PET-OMat-S (machine-learned potential) predicts that Ti2W2N3 (space group I4/mmm, #139) has a shear modulus (Hill average) of 170.9 GPa, a Young's modulus (Hill average) of 431.8 GPa, an elastic constant C11 of 607.4 GPa, an elastic constant C12 of 125.7 GPa, an elastic constant C13 of 154.4 GPa and an elastic constant C33 of 657.0 GPa.
r²SCAN predicts that Ni3Au2AgGa2 (space group Amm2) has a density of states within about 0.2 eV of the Fermi level of 0.539 states/eV per atom.
r²SCAN predicts that Sr2MnWO6 (space group P21/c) (remark: not the ground state) has a formation energy of -2.79 eV/atom.
SevenNet-l3i5 (machine-learned potential) predicts that Cu3AuMg6 (space group Amm2, #38) has a volume of 17.5 Å³/atom.
PET-OMat-S (machine-learned potential) predicts that MnFe2Al4 (space group R-3m, #166) (remark: not the ground state) has an elastic constant C44 of 23.40 GPa, a Poisson's ratio (Hill average) of 0.337, a longitudinal speed of sound in a polycrystal of 6.199 km/s, a transverse speed of sound in a polycrystal of 3.075 km/s and an elastic Debye temperature of 431.0 K.
r²SCAN predicts that Pt2MnGa (space group Fm-3m) has a net magnetic moment of 1.11 μB/atom.
vdW-DF2 predicts that AlVO3 (space group C2/m, #12) (parallel magnetic moments) has a calculated band gap of 0.00 eV.
PBE0 predicts that CdTeMoO6 (space group P-421m, #113) (uniaxial strain ∥ [110]: +3%) has a calculated smallest direct gap of 5.141 eV. Experimentally, unstrained CdTeMoO6 (tetragonal, P-421m) has a band gap of 3.59 eV.
rigid-ion Morse (force field) predicts that BaCoO2 (space group Cmme, #67) ((010) plane strained biaxially by +0.75%) has a volume of 15.4 Å³/atom. Experiment gives unstrained BaCoO2 (P3121) a volume of 16.62 Å³/atom (diffraction).
PET-MAD-S 1.6 (machine-learned potential) predicts that Y2ScInN4 (space group Pmmm) has a shear modulus (Hill average) of 117.2 GPa, a Young's modulus (Hill average) of 286.2 GPa, a Poisson's ratio (Hill average) of 0.221, a longitudinal speed of sound in a polycrystal of 7.334 km/s, a transverse speed of sound in a polycrystal of 4.388 km/s and an elastic Debye temperature of 608.3 K.
r²SCAN gives Pb3Hg5Te8 (space group P3m1, #156) a volume of 39.6 Å³/atom.
HSEsol predicts that Y4AlS3 (space group I4/mmm, #139) (remark: without LO-TO splitting) has a highest zone-center phonon frequency of 344 cm-1.
PET-OMAD-S (machine-learned potential) gives Ta4N5 (space group I4/m, #87) ((100) plane strained biaxially by -1%) an energy relative to the unstrained cell of 4.759 meV/atom and a mean in-plane stress, positive in tension of -7.012 GPa.
MACE-MPA-0 (machine-learned potential) gives CrCu2ZnN (space group P4/mmm, #123) ((001) plane strained biaxially by -4.5%) an energy relative to the unstrained cell of 34.09 meV/atom and a mean in-plane stress, positive in tension of -11.90 GPa.
LDA gives CaAlF6 (space group Fm-3m, #225) a density of states within about 0.2 eV of the Fermi level of 1.279 states/eV per atom.
HSE06 predicts that BiSbTe2O7 (space group C2) has a lattice constant a of 8.047 Å, a lattice constant b of 7.937 Å, a lattice constant c of 6.039 Å, a density of 6.105 g/cm³ and a mean distance to the nearest neighbour of 1.955 Å.
rVV10 gives TiPtS2Se2 (space group P-3m1, #164) a volume of 21.2 Å³/atom.
PBEsol+D3 gives CdGeAs2 (space group P-4m2, #115) (at the lattice parameters of ZnGeAs2) a density of states within about 0.2 eV of the Fermi level of 0.098 states/eV per atom.
HSE06 gives KOsAlH6 (space group P312) a calculated smallest direct gap of 3.640 eV.
BEEF-vdW predicts that Ba2AgHg4Sb3 (space group P-4m2, #115) (remark: doubtful) has a density of states within about 0.2 eV of the Fermi level of 0.377 states/eV per atom.
PET-OMat-S (machine-learned potential) gives Sc3Au2Hg (space group P4/mmm, #123) a lowest optical phonon at the zone centre (negative if imaginary) of 47.55 cm⁻¹.
HISS predicts that In7Pb5 (space group Pmm2, #25) (+2.25% (001) biaxial strain, out-of-plane dimension fixed) has a calculated band gap of 0.00 eV.
PBEsol predicts that rock-salt SnSe (space group Fm-3m) (+2.25% biaxial strain in the (111) plane, other dimensions held) has a mean distance to the nearest neighbour of 3.018 Å, a shortest distance from Se to its first shell of neighbours of 3.018 Å and a longest distance from Se to its first shell of neighbours of 3.018 Å.
r²SCAN predicts that CaScSb2 (space group I4/mmm) (+3.6% biaxial strain in the (001) plane) has a volume of 30.1 Å³/atom.
SOGGA predicts that LaNiO3 (space group Imma, #74) (-4.5% (001) biaxial strain, out-of-plane dimension fixed) has a density of states within about 0.2 eV of the Fermi level of 0.274 states/eV per atom, an energy relative to the unstrained cell of 71.34 meV/atom and a mean in-plane stress, positive in tension of -25.93 GPa.
SCC-DFTB+LJ (tight binding) predicts that C28H22O2S4 (space group P21/c, #14) (external pressure of 1.5 GPa) has a calculated smallest direct gap of 1.397 eV.
PET-OMAD-S+D3(BJ) (machine-learned potential) predicts that SnZnSe2 (space group P3m1, #156) (external pressure of 2 GPa) has a volume of 24.1 Å³/atom.
r²SCAN predicts that Ca4SnGeSe6 (space group C2/m, #12) has a volume of 25.9 Å³/atom.
HSE12s gives Na8SF6 (space group R-3) a calculated smallest direct gap of 4.295 eV.
LDA predicts that Li2MgCoN2 (space group R3m, #160) (remark: not the ground state) has a calculated band gap of 0.00 eV.
PBEsol gives SrCu4Sn2 (space group I4/mcm, #140) ((001) plane strained biaxially by +1.2%) a density of states within about 0.4 eV of the Fermi level of 0.298 states/eV per atom and a mean in-plane stress, positive in tension of 1.601 GPa.
B3PW91 predicts that Lu3IrO6 (space group R-3) has a calculated smallest direct gap of 4.181 eV.